Computed values

[r2SCAN] Zr₄AsN₂S (#187): phonon resistivity ρph perpendicular to c at T = 300 K = 32.05 μΩ·cm, phonon-limited electrical resistivity ρc at 300 K = 64.40 μΩ·cm, electron-phonon coupling constant λ = 0.736, electronic mean free path at T = 300 K = 4.374 nm
[PBEsol] Ag₂Ni₃In (#166), using the Mg₂Ni₃In cell parameters: phonon resistivity ρph perpendicular to c at T = 300 K = 25.63 μΩ·cm, phonon-limited electrical resistivity ρc at 300 K = 21.04 μΩ·cm, electron-phonon coupling constant λ = 0.300, electronic mean free path at T = 300 K = 5.307 nm
[r2SCAN] HfTaNb (#156): phonon resistivity ρph perpendicular to c at T = 300 K = 78.35 μΩ·cm, phonon-limited electrical resistivity ρc at 300 K = 44.16 μΩ·cm, electron-phonon coupling constant λ = 1.467, electronic mean free path at T = 300 K = 1.619 nm; vs expt.: HfTaNb (alloy, Im-3m): electron–phonon coupling constant = 0.868 (by McMillan's formula, McMillan formula)
[PBEsol] RhPt₃ (#123): phonon resistivity ρph perpendicular to c at T = 300 K = 9.375 μΩ·cm, phonon-limited electrical resistivity ρc at 300 K = 10.61 μΩ·cm, electron-phonon coupling constant λ = 0.516, electronic mean free path at T = 300 K = 4.516 nm
[r2SCAN] ScCu₂Si₂ (#139): phonon resistivity ρph perpendicular to c at T = 300 K = 9.405 μΩ·cm, phonon-limited electrical resistivity ρc at 300 K = 10.65 μΩ·cm, electron-phonon coupling constant λ = 0.172, electronic mean free path at T = 300 K = 19.61 nm
[r2SCAN] BaZnSi (#194) (remark: doubtful): phonon resistivity ρph perpendicular to c at T = 300 K = 47.32 μΩ·cm, phonon-limited electrical resistivity ρc at 300 K = 139.6 μΩ·cm, electron-phonon coupling constant λ = 0.221, electronic mean free path at T = 300 K = 9.727 nm
[r2SCAN] W5Nb3 (P-4m2), on the lattice of W5Mo3: phonon resistivity ρph perpendicular to c at T = 300 K = 41.92 μΩ·cm, phonon-limited electrical resistivity ρc at 300 K = 39.10 μΩ·cm, electron-phonon coupling constant λ = 0.700, electronic mean free path at T = 300 K = 3.405 nm
[r2SCAN] dizirconium carbide (#166): phonon resistivity ρph perpendicular to c at T = 300 K = 21.05 μΩ·cm, phonon-limited electrical resistivity ρc at 300 K = 44.53 μΩ·cm, electron-phonon coupling constant λ = 0.363, electronic mean free path at T = 300 K = 6.326 nm
[r2SCAN] VCuAl₂ (#123): phonon resistivity ρph perpendicular to c at T = 300 K = 9.372 μΩ·cm, phonon-limited electrical resistivity ρc at 300 K = 9.184 μΩ·cm, electron-phonon coupling constant λ = 0.119, electronic mean free path at T = 300 K = 19.67 nm
[PBEsol] LiCo₆P₄ (#187): phonon resistivity ρph perpendicular to c at T = 300 K = 47.32 μΩ·cm, phonon-limited electrical resistivity ρc at 300 K = 55.17 μΩ·cm, electron-phonon coupling constant λ = 0.297, electronic mean free path at T = 300 K = 3.886 nm
[PBEsol] Zr₂InC (#160), using the Nb₂InC cell parameters: phonon resistivity ρph perpendicular to c at T = 300 K = 9.815 μΩ·cm, phonon-limited electrical resistivity ρc at 300 K = 56.63 μΩ·cm, electron-phonon coupling constant λ = 0.167, electronic mean free path at T = 300 K = 14.50 nm
[PBEsol] lanthanum aluminum germanide (#191), using the LaGaGe cell parameters: phonon resistivity ρph perpendicular to c at T = 300 K = 44.71 μΩ·cm, phonon-limited electrical resistivity ρc at 300 K = 57.52 μΩ·cm, electron-phonon coupling constant λ = 0.434, electronic mean free path at T = 300 K = 6.396 nm; vs expt.: unstrained LaAlGe (body-centred tetragonal, LaPtSi type, I41md): resistivity = 68 μΩ cm (single crystal, 300 K)